With HSEsol, we obtain for Cd substituting for Al (site 3 of 4) in Al4Se3S in P3m1 (1 in 16) (remark: doubtful) a net spin moment of the cell of 0.987 μB.

With GGA-PBEsol, we obtain for P replacing Te in tetragonal InTe in I4/mcm (+1% (001) epitaxial strain, dopant fraction 1/16) a calculated gap between filled and empty levels of 0.000 eV.

With MACE-MPA-0 (machine-learned potential), we obtain for the orthorhombic LaTe2 (1 0 0) surface in Pma2 (20.3-Å-thick slab) (remark: doubtful) a surface energy of 0.56 J/m².

Calculations on rhombohedral AlIn3Sb3N in R3m with MACE-MPA-0 (machine-learned potential) yield a formation energy of -0.04 eV per atom.

Calculations on an ultrathin sheet of trigonal TlGaS2 in P3m1 (number of layers: 1) with LDA (remark: doubtful) yield an ionization potential of 6.72 eV.

With GGA-PBE, we obtain for Mo2AlC MAX phase in P63/mmc a density of states within about 0.4 eV of the Fermi level of 0.580 states/eV per atom.

Calculations on a neutral Mo-site vacancy in hexagonal MoNbS4 in P-6m2 (24-atom supercell) with r²SCAN yield a density of states within about 0.4 eV of the Fermi level of 0.686 states/eV per atom.

Calculations on a neutral Cs-site vacancy in tetragonal CsAuCl3 perovskite (30-atom supercell, referenced to the pure elements) with PBE+D3 (remark: doubtful: it includes the strain energy of another functional's geometry) yield a formation energy of 5.79 eV.

With LDA (VWN), we obtain for CdI2-type FeCl2 a net magnetic moment of 1.33 μB per atom. Experimentally, FeCl2 (R-3m) has a saturation moment per atom of 1.467 μB (single crystal, in a saturating field, 4.2 K, saturation magnetisation above the metamagnetic transition).

Calculations on a neutral Ge-on-Se antisite in Ge2SSe in R3m (28-atom cell, from the pure elements) with LDA yield a formation energy of 1.70 eV.

With vdW-DF-cx, we obtain for S replacing O (site 1 of 2) in tetragonal MnCr2O4 in I4_1md (site fraction 1/16) (remark: doubtful: it includes the strain energy of another functional's geometry) a substitution energy of 2.98 eV.

With GGA-PBEsol, we obtain for the rhombohedral LiCdO2 (11-20) surface in R-3m (8.0-Å-thick slab) a density of states within about 0.2 eV of the Fermi level of 0.892 states/eV per atom.

With LDA, we obtain for the hexagonal Fe3Ge (0001) surface in P6_3/mmc (8.1-Å-thick slab) a mean distance to the nearest neighbour of 2.426 Å, a distance between the film's outermost nuclei of 6.502 Å and a shortest distance between two atoms of 2.406 Å.

With PW91, we obtain for Ti replacing Sc (site 2 of 3) in monoclinic Sc5AlN6 in P2/m (site fraction 1/10) a calculated gap between filled and empty levels of 0.000 eV.

Calculations on the (100) surface of Li2VO2F in C2/m (8.8 Å film) with LDA (remark: doubtful: it includes the strain energy of another functional's geometry) yield a surface energy of 2.22 J/m².

With revPBE, we obtain for KTlCr2F6 in Fm-3m a largest spin moment on one atom of 3.527 μB.

Calculations on an ultrathin sheet of MoSe2 with GGA-PBEsol yield a lattice constant a of 3.267 Å and a height between the outermost atoms of 3.326 Å.

Calculations on the orthorhombic TiGeO4 (1 0 0) surface in Cmmm (12.8-Å-thick slab) with r2SCAN+rVV10 yield a surface energy of 0.98 J/m².

With GGA-PBE, we obtain for the (100) surface of Ta2WMo2 in C2/m (19.6 Å film) a mean distance to the nearest neighbour of 2.697 Å, a distance between the film's outermost nuclei of 17.97 Å and a shortest distance between two atoms of 2.559 Å.

With GGA-PBE, we obtain for the orthorhombic Nb2O5 (0 1 0) surface in Pmmn (12.9-Å-thick slab) an ionization potential of 5.77 eV. As measured, Nb2O5 (phase not stated) has an ionisation energy of 7.79 eV.

Calculations on CaCdC2O6 in P21/c with r²SCAN yield a volume of 12.2 Å³ per atom.

Calculations on trigonal In2Ga3AlN6 in P3m1 with HSEsol yield a calculated widest gap near the Fermi level of 1.546 eV and a calculated gap between filled and empty levels of 1.546 eV.

Calculations on P replacing S (site 4 of 4) in triclinic Sn2S2SeTe in P1 (site fraction 1/8) with optB88-vdW yield a density of states within about 0.4 eV of the Fermi level of 0.272 states/eV per atom.

Calculations on the orthorhombic GeSiO4 (1 0 0) surface in Pmn2_1 (5.6-Å-thick slab) with GGA-PBEsol yield an electron affinity of 5.15 eV.